Calculated properties

r2SCAN run on MoSiC2 in P3m1, trigonal, uniaxial ε_[0001] = +3%, ε⊥ = 0 finished: mean NN distance = 1.953 Å, shortest Mo–neighbor distance in the first coordination shell = 2.038 Å, maximum first-shell bond length around molybdenum = 2.167 Å
PBE run on wurtzite SiGe in P63mc, +1.6% biaxial strain in the (10-10) plane (remark: without LO-TO splitting) finished: highest phonon wavenumber at q = 0 (without LO–TO splitting) = 390 cm⁻¹; vs measured: Si0.5Ge0.5 (diamond-type random alloy, Fd-3m): highest zone-centre phonon 490 cm⁻¹ (film, 300 K, Raman scattering)